DFT results

rSCAN run on cubic CdCsBr3 finished: calculated Eg = 1.13 eV [lab value: CdCsBr3 (P63/mmc): optical gap = 4.1 eV (experimental value quoted from earlier work)]